When TiSiO4 (space group F-43m) (on the lattice of SnSiO4) is calculated with PBE+U, the Poisson's ratio (Voigt–Reuss–Hill average) is 0.325, the longitudinal sound speed in the polycrystalline material is 8.380 km/s, the polycrystalline shear wave velocity is 4.268 km/s and the elastic-constant Debye temperature TD is 502.3 K. When CdZn3Te4 (space group P-43m, no. 215) is calculated with AM05, the Poisson's ratio (Voigt–Reuss–Hill average) is 0.300, the longitudinal sound speed in the polycrystalline material is 3.558 km/s, the polycrystalline shear wave velocity is 1.901 km/s and the elastic-constant Debye temperature TD is 204.0 K. When SnRbCsBr6 (space group F-43m, no. 216) is calculated with PBE+D3(BJ), the Poisson's ratio (Voigt–Reuss–Hill average) is 0.278, the longitudinal sound speed in the polycrystalline material is 2.265 km/s, the polycrystalline shear wave velocity is 1.256 km/s and the elastic-constant Debye temperature TD is 127.5 K. When PdSb3 (space group Im-3) is calculated with PBEsol, the Poisson's ratio (Voigt–Reuss–Hill average) is 0.345, the longitudinal sound speed in the polycrystalline material is 3.954 km/s, the polycrystalline shear wave velocity is 1.923 km/s and the elastic-constant Debye temperature TD is 216.7 K. We ran PBE on cubic GeTiO3 and found that its Poisson's ratio (Voigt–Reuss–Hill average) is 0.298, its longitudinal sound speed in the polycrystalline material is 7.837 km/s, its polycrystalline shear wave velocity is 4.201 km/s and its elastic-constant Debye temperature TD is 614.4 K. We ran PBEsol on GeZrO3 (space group Pm-3m, no. 221) and found that its Poisson's ratio (Voigt–Reuss–Hill average) is 0.320, its longitudinal sound speed in the polycrystalline material is 7.147 km/s, its polycrystalline shear wave velocity is 3.679 km/s and its elastic-constant Debye temperature TD is 514.1 K. We ran PBE on B2 AlNi and found that its Poisson's ratio (Voigt–Reuss–Hill average) is 0.304, its longitudinal sound speed in the polycrystalline material is 6.583 km/s, its polycrystalline shear wave velocity is 3.494 km/s and its elastic-constant Debye temperature TD is 506.1 K. In the lab, AlNi (Pm-3m) shows a Poisson's ratio of 0.313 (polycrystal, 295 K). We ran PBE+U on GeHfO4 (space group F-43m) and found that its Poisson's ratio (Voigt–Reuss–Hill average) is 0.409, its longitudinal sound speed in the polycrystalline material is 5.917 km/s, its polycrystalline shear wave velocity is 2.321 km/s and its elastic-constant Debye temperature TD is 265.0 K. When rock-salt PbTe (space group Fm-3m) is calculated with r2SCAN+rVV10, the Poisson's ratio (Voigt–Reuss–Hill average) is 0.246, the longitudinal sound speed in the polycrystalline material is 3.183 km/s, the polycrystalline shear wave velocity is 1.847 km/s and the elastic-constant Debye temperature TD is 188.0 K. Measurements on it find a Poisson's ratio of 0.28 (rock salt, ultrasonic sound velocity), a longitudinal speed of sound of 2900 m/s (NaCl type), a transverse speed of sound of 1600 m/s (NaCl type) and a Debye temperature of 127 K (NaCl type, 298 K, diffraction, X-ray Debye-Waller factors). When GaSb is calculated with r2SCAN, the Poisson's ratio (Voigt–Reuss–Hill average) is 0.233, the Vickers hardness (empirical model) is 5.251 GPa, the longitudinal sound speed in the polycrystalline material is 4.254 km/s, the polycrystalline shear wave velocity is 2.511 km/s and the elastic-constant Debye temperature TD is 270.1 K. In experiments on it, the Poisson's ratio is 0.3 (sphalerite), the microindentation hardness is 4.48 GPa, the longitudinal speed of sound is 4.3 km/s, the transverse speed of sound is 2.52 km/s and the Debye temperature is 270 K (sphalerite, at 80 K). When cubic Laves phase Al2Sc is calculated with PBEsol, the Poisson's ratio (Voigt–Reuss–Hill average) is 0.182, the longitudinal sound speed in the polycrystalline material is 7.892 km/s, the polycrystalline shear wave velocity is 4.919 km/s and the elastic-constant Debye temperature TD is 618.4 K. We ran PBEsol on cubic perovskite MgAgF3 (cell parameters taken from NaMgF3) and found that its Poisson's ratio (Voigt–Reuss–Hill average) is 0.308, its longitudinal sound speed in the polycrystalline material is 5.238 km/s, its polycrystalline shear wave velocity is 2.759 km/s and its elastic-constant Debye temperature TD is 401.6 K. We ran PBE on SnRbCsCl6 (space group F-43m, no. 216) and found that its Poisson's ratio (Voigt–Reuss–Hill average) is 0.282, its longitudinal sound speed in the polycrystalline material is 2.252 km/s, its polycrystalline shear wave velocity is 1.241 km/s and its elastic-constant Debye temperature TD is 128.6 K. When vacancy-ordered double perovskite HfCs2Cl6 is calculated with PBE, the Poisson's ratio (Voigt–Reuss–Hill average) is 0.283, the longitudinal sound speed in the polycrystalline material is 2.024 km/s, the polycrystalline shear wave velocity is 1.114 km/s and the elastic-constant Debye temperature TD is 113.8 K. When NbO (space group Pm-3m) is calculated with r2SCAN, the Poisson's ratio (Voigt–Reuss–Hill average) is 0.246, the longitudinal sound speed in the polycrystalline material is 8.081 km/s, the polycrystalline shear wave velocity is 4.692 km/s and the elastic-constant Debye temperature TD is 667.7 K. In experiments on it, the Debye temperature is 657 K (ordered defect NaCl, calorimetric, extrapolated to 0 K). We ran r2SCAN+rVV10 on Ge (at 1.5 gigapascals) and found that its Poisson's ratio (Voigt–Reuss–Hill average) is 0.222, its longitudinal sound speed in the polycrystalline material is 5.388 km/s, its polycrystalline shear wave velocity is 3.222 km/s and its elastic-constant Debye temperature TD is 376.9 K. Experimentally, Ge (Fd-3m) at ambient pressure has a longitudinal speed of sound of 5400 m/s (low frequency), a transverse speed of sound of 3.1 km/s (293 K) and a Debye temperature of 374 K (compiled low-temperature limit). Experimentally, Ge (diamond, Fd-3m) at ambient pressure has a Poisson's ratio of 0.27 (300 K).